SSeW, neutral W vacancy defect (Vac(W)) in a sheet, 36-atom supercell by DFT-PBEsol (remark: doubtful) => CBM depth below vacuum 4.76 eV
gamma-gallium selenide (R3m), neutral Ga on the Se site (Ga(Se)) (site 1 of 2), (0001)-oriented, in-plane biaxial strain of +2%, supercell size 28 atoms by revPBE+D3(BJ) => total magnetization of the cell 0.982 μB, largest atomic spin magnetic moment 0.099 μB
TiNbCN (R3m), (11-20) surface, 6.1 Å film by DFT-PBEsol => nearest-neighbor distance averaged over all atoms 2.038 angstrom, vertical distance between the film's topmost and bottommost nuclei 4.646 angstrom, shortest interatomic distance 1.958 angstrom
NiFe, (110) film, about 9 Å thick ({100} on the underlying cubic axes), with Mn for the outermost Fe by PW91 => magnetic moment 1.88 Bohr magnetons per atom
olivine-type Mn₂S₄Si (Pnma) by DFT-PBE (remark: not the ground state) => largest atomic spin magnetic moment 4.554 μB
MgZnO2 (R-3m), neutral O vacancy (next to 6 Mg), 32-atom cell, from the pure elements by DFT-r2SCAN => E_form 7.30 eV
CuFe(112̄0) (R3̄m), 6.2 Å thick by DFT-PBEsol (remark: doubtful) => magnetic moment 1.36 Bohr magnetons per atom
NiAs-type titanium monosulfide(101̄0), 11.3 Å thick by PBE+rVV10L (remark: doubtful: it includes the strain energy of another functional's geometry) => E_surf 1.33 J m⁻²
NiCoAl4 (I422) by DFT-r2SCAN => cell volume per atom 13.7 Å³ per atom
GaAlNP (R3m), (11-20) surface, 7.1 Å film by PBE+D3(BJ) => calculated bandgap 0.98 eV
Al₄Ga₂Se₅Te, isolated sheet by DFT-r2SCAN (remark: doubtful) => CBM depth below vacuum 3.91 eV
hcp Mg (P63/mmc), (0001) surface, 10.3 Å film by DFT-PBEsol => workfunction 3.82 eV [experiment: work function = 3.84 eV (hcp, (0001) face)]
TaNbCo6 (P-6m2), neutral Co vacancy (site 2 of 2), 24-atom cell, from the pure elements by DFT-PBE (remark: doubtful: it includes the strain energy of another functional's geometry) => E_form 1.71 eV
Bi₂O₆Sr (P3̄1m), Cl on the O site (Cl(O)), 1 out of 18 by DFT-PBEsol => calculated widest band gap in the vicinity of the Fermi level 0.962 eV, calculated occupied-unoccupied gap 0.000 eV [experiment: undoped Bi2O6Sr (P-31m): optical gap = 2.0 eV (diffuse reflectance)]
orthorhombic nickel germanide by DFT (LDA) => DOS near EF (about ±0.4 eV) 0.299 states/eV per atom
copper germanium selenide(0 1 0) (Cc), 5.9 Å thick by DFT-r2SCAN => workfunction 5.49 eV
β-H₂NiO₂, isolated sheet, thickness of 4 layers by HSE03 => calculated bandgap 2.83 eV [experiment: bulk H2NiO2 (P-3m1): band gap = 3.5 eV (powder, UV-Vis diffuse reflectance edge)]
SnGe3SeSTe2 (Pm) by DFT-PBE => cell volume per atom 26.8 Å³ per atom
NbSi₆W₂(0 0 1) (C2/m), 13.5 Å thick by DFT-PBE => DOS near EF (about ±0.2 eV) 0.437 states/eV per atom
CoCuGe₂(1 0 0) (Pmn2₁), 5.2 Å thick by DFT-r2SCAN => E_surf 1.40 J m⁻²
InS₂Ta(112̄0) (P6̄m2), 6.6 Å thick by DFT-PBEsol => workfunction 4.32 eV
ordered Al₀.₂₅Ga₀.₇₅N, isolated sheet by DFT-PBE => IP 5.30 eV
L12 AuPd₃ by DFT-PBEsol => unit-cell parameter a 3.926 angstrom, mass density 14.17 g/cm³, nearest-neighbor distance averaged over all atoms 2.776 angstrom, shortest interatomic distance 2.776 angstrom
Pd₃PtSb₄Sc₄ (P4̄3m) by DFT-PBEsol => ΔHf -1.10 eV atom⁻¹